Simulation summary

crystal	symmetry	case	measured	theory	remark	result
Mn3FePd3Ni	Imm2	-3% uniaxial strain along [100]	-	AM05	not the ground state	electronic DOS in a window of about ±0.2 eV centered on the Fermi energy 0.835 states/eV per atom; spin polarisation near the Fermi level -56.93 %; maximum local spin moment 3.614 μB
Cu3In4	I4/mmm	-	-	PET-OMat-S (machine-learned potential)	without LO-TO splitting	highest-frequency Γ mode without LO–TO splitting 190 1/cm
rock-salt SrO	Fm-3m	-	smallest direct gap 5.79 eV (NaCl type, single crystal, 2 K, direct gap at X point)	r2SCAN meta-GGA	-	theoretical Eg^dir 3.846 eV
S2YbZn	R-3m	-	-	PET-OMat-S (machine-learned potential)	doubtful: it relaxed to a cell whose proportions differ from the given one's by over 8%	mean atomic volume 20.7 Å³/atom
AlN3ScY	C2/m	uniaxial strain ∥ [001]: +2.4%, transverse dimensions constant	-	DFT (PBE)	-	hole effective mass (harmonic mean over directions) 0.433 m_0; energy difference ΔE with respect to the unstrained lattice 3.798 meV/atom; applied uniaxial stress (σ > 0 for tension) 4.125 GPa
Ta3WC4	C2/m	+3% biaxial strain in the (001) plane	-	DFT (PBE)	-	unit cell dimension a 10.74 Å; unit cell dimension b 3.238 Å; c-axis lattice parameter 5.363 Å; theoretical density 14.00 g cm⁻³; mean NN distance 2.212 Å; shortest C–neighbor distance in the first coordination shell 2.210 Å
beta-NNb2	P-31m	-1.2% equibiaxial strain in (0001)	-	PET-OMat-S (machine-learned potential)	-	mean atomic volume 13.7 Å³/atom
SSeW	-	nanosheet, ε = +2.25% along the shortest lattice translation, zero transverse strain	-	LAK	-	hole effective mass (harmonic mean over directions) 0.564 m_0
BiNbO6Sr2	Pmm2	keeping the Ba2BiNbO6 lattice	-	MS2	-	theoretical band gap Eg 1.55 eV
Bi4GeSnTe8	-	nanosheet, both in-plane lattice constants changed by +3.6%	-	DFT (PBE)	-	electron band mass 0.10 m_0
O3SnSr	Imma	-	-	r2SCAN meta-GGA	-	relative total energy (Pm-3m phase taken as zero) -30.96 meV/atom
10H-ZnS	P63mc	+0.5% biaxial strain in the (0001) plane	unstrained ZnS (sphalerite, F-43m): band gap 3.54 eV (298 K)	HSE06@PBE	-	theoretical Eg^dir 3.360 eV
AlN3Sc2	I4/mmm	+1% [110] uniaxial strain	-	DFT (PBE)	-	energy difference ΔE with respect to the unstrained lattice 0.940 meV/atom; applied uniaxial stress (σ > 0 for tension) 2.968 GPa
CuGaS2	P4/mmm	-0.8% [001] uniaxial strain	-	PBEsol+D3	-	electronic DOS in a window of about ±0.2 eV centered on the Fermi energy 0.373 states/eV per atom; average band velocity magnitude at EF 7.050 10⁵ m/s
ZrTiCr4	P-3m1	-	-	DFT (PBE)	-	mean atomic volume 14.3 Å³/atom
Sn4S5Se3	Cm	-	-	r2SCAN+rVV10	doubtful	electron band mass 0.33 m_0
β-HgS	-	-	HgS (cinnabar, P3121): longitudinal speed of sound 2.4 km/s, transverse speed of sound 1.27 km/s; HgS (phase not stated): Debye temperature 152 K (calorimetric, extrapolated to 0 K)	r2SCAN+rVV10	-	longitudinal wave speed cL in a polycrystal 3.249 km/s; polycrystalline shear wave velocity 1.332 km/s; Debye temperature derived from elastic moduli 151.9 K
beta-Li3PO4	Pmn21	-	density 2.46 g/cm³ (lithiophosphate, measured specific gravity), a = 6.115, b = 5.239, c = 4.855 Å (diffraction, on the paper's own axes)	DFT (PBEsol)	-	theoretical density 2.502 g cm⁻³; mean NN distance 1.689 Å; unit cell dimension a 6.088 Å; unit cell dimension b 5.221 Å; c-axis lattice parameter 4.835 Å; average distance from the P site to its 4 nearest neighbors 1.550 Å
MoNi	P4/mmm	-	-	DFT (PBE)	-	ΔEf 0.01 eV per atom
CoF11NaZr2	C2/m	+2% [010] uniaxial strain	-	DFT (PBEsol)	-	magnetic moment 0.20 Bohr magnetons per atom
FeLuNiO4	R3m	+1.2% equibiaxial strain in (0001)	-	DFT (PBE)	-	maximum local spin moment 2.854 μB; energy difference ΔE with respect to the unstrained lattice 2.170 meV/atom; average of the two in-plane principal stresses (tension taken as positive) 2.270 GPa
Li2MgSn	P63/mmc	-	-	PET-MAD-S 1.6 (machine-learned potential)	-	Voigt–Reuss–Hill shear modulus 22.86 GPa; isotropic Young's modulus in the Voigt–Reuss–Hill (VRH) scheme 55.32 GPa; single-crystal elastic constant C11 90.07 GPa; single-crystal elastic constant C12 30.09 GPa; single-crystal elastic constant C13 -0.17 GPa; single-crystal elastic constant C33 61.00 GPa
HfO6Sr2Ti	Amm2	-	-	DFT (PBEsol)	-	longest center-to-vertex distance in the Sr coordination polyhedron 3.093 Å
Ge5Si2Sn	R3m	+1.5% equibiaxial strain in (0001)	-	r2SCAN meta-GGA	-	electronic DOS in a window of about ±0.2 eV centered on the Fermi energy 0.025 states/eV per atom